Computed values

Cl6 Hg3 Se2 Zr1 (space group P2_1/c, No. 14)
functional: r2SCAN+rVV10
volume per atom: 26.9 Å^3/atom
measured: volume = 27.17 Å³/atom (diffraction)

Ga3 Mg4 Pt2 (space group C2/m, No. 12)
functional: r2SCAN
average Bader charge of Mg: 1.56 e
average Bader charge of Pt: -2.41 e
average Bader charge of Ga: -0.47 e

CsCeHgTe3 (space group Cmcm)
functional: r2SCAN+rVV10
net magnetization: 0.00 μB per atom

cesium hexafluorocobaltate(IV) (space group Fm-3m, No. 225)
functional: r2SCAN+U
Pugh ratio (K/G): 2.67
longitudinal sound velocity: 2.65 km s⁻¹
speed of sound (transverse waves): 1.32 km s⁻¹
vm: 1.49 km s⁻¹
T_Debye: 164 K
minimum lattice contribution to the thermal conductivity: 0.41 W/(m K)

ZrRh (space group Cmcm)
functional: r2SCAN
bulk elastic modulus: 173 GPa

Tl4Sb2S5 (space group Cm)
functional: r2SCAN+rVV10
average Bader volume of Tl: 28.9 Å3
average Bader volume of Sb: 25.2 Å3
average Bader volume of S: 28.9 Å3

Co7NiSi16 (space group Fm-3m)
functional: r2SCAN
400–700 nm absorption cross section per volume of a sphere in water in the small-particle limit: 13 μm²/μm³
700–1350 nm absorption cross section per volume of a sphere in water in the small-particle limit: 14 μm²/μm³

Ag2 Sr2 Zn15 (space group R-3m, No. 166)
functional: r2SCAN
worst-axis resistivity scaling figure of merit ρ0 × λ: 18.4 ×10⁻¹⁶ Ω m²

ordered CuTe0.5Se0.5 (space group R3m, No. 160)
functional: r2SCAN
400–700 nm absorption cross section per volume of a sphere in water in the small-particle limit: 56 μm²/μm³
700–1350 nm absorption cross section per volume of a sphere in water in the small-particle limit: 4.3 μm²/μm³

As1 H1 Na2 Sr1 (space group P4/mmm, No. 123)
functional: r2SCAN
in-plane (ab) hole effective mass: 0.32 m0
effective hole mass along the crystallographic c axis: 4.1 m0

Sr3Mg4Au4 (space group Immm)
functional: r2SCAN
volume per atom: 25.0 Å^3/atom

ordered Zr0.75Ti0.25N (space group Pm-3m, No. 221)
functional: r2SCAN
400–700 nm absorption cross section per volume of a sphere in water in the small-particle limit: 58 μm²/μm³
700–1350 nm absorption cross section per volume of a sphere in water in the small-particle limit: 1.3 μm²/μm³

Ag3Pb2PaSe6 (space group C2/m)
functional: r2SCAN+rVV10
average Bader charge of Ag: 0.39 e
average Bader charge of Pb: 0.96 e
average Bader charge of Pa: 2.14 e
average Bader charge of Se: -0.87 e

Pt3 Ru1 Sc2 Si4 (space group P-4m2, No. 115)
functional: r2SCAN
average Bader volume of Sc: 11.4 Å3
average Bader volume of Ru: 18.8 Å3
average Bader volume of Pt: 25.2 Å3
average Bader volume of Si: 10.9 Å3

Ca3AgSn2 (space group Pnma)
functional: r2SCAN
electronic DOS at the Fermi energy: 0.41 per eV per atom

Cu1 Rh2 Y3 (space group P-3m1, No. 164)
functional: r2SCAN
electronic DOS at the Fermi energy: 0.47 per eV per atom

Ba1 In4 Mg6 (space group P-6m2, No. 187)
functional: r2SCAN
Ba-site Vzz: -2.22 ×10²¹ V/m²
Ba quadrupolar asymmetry parameter ηQ: 0.00
magnitude of the Ba quadrupole coupling constant: 12.6 MHz
position of the highest-frequency peak in the barium NQR spectrum: 6.32 MHz

LaRh6Sn3Si (space group P-6m2)
functional: r2SCAN
remark: metallic, and in good metals electrons carry most of the heat
Pugh ratio (K/G): 2.38
longitudinal sound velocity: 5.14 km s⁻¹
speed of sound (transverse waves): 2.67 km s⁻¹
vm: 2.99 km s⁻¹
T_Debye: 343 K
minimum lattice contribution to the thermal conductivity: 0.87 W/(m K)

strontium chromite (space group P2_1/m, No. 11)
functional: r2SCAN+U
average Bader volume of Sr: 15.4 Å3
average Bader volume of Cr: 6.6 Å3
average Bader volume of O: 11.9 Å3

ZrNi8Au3 (space group R3m)
functional: r2SCAN
site-projected magnetic moment of Zr: -0.09 μ_B

Ca3 O12 Ti5 (space group C2/c, No. 15)
functional: r2SCAN+U
bulk elastic modulus: 123 GPa

Bi1 Ce1 Cl2 O2 (space group P4mm, No. 99)
functional: r2SCAN+U
in-plane (ab) hole effective mass: 29 m0

C3 Mn2 Y2 (space group C2/m, No. 12)
functional: r2SCAN
worst-axis resistivity scaling figure of merit ρ0 × λ: 54.8 ×10⁻¹⁶ Ω m²

Br6 H1 Np1 (space group C2/m, No. 12)
functional: r2SCAN+rVV10
splitting between the top valence band and the next same-spin band: 0.02 eV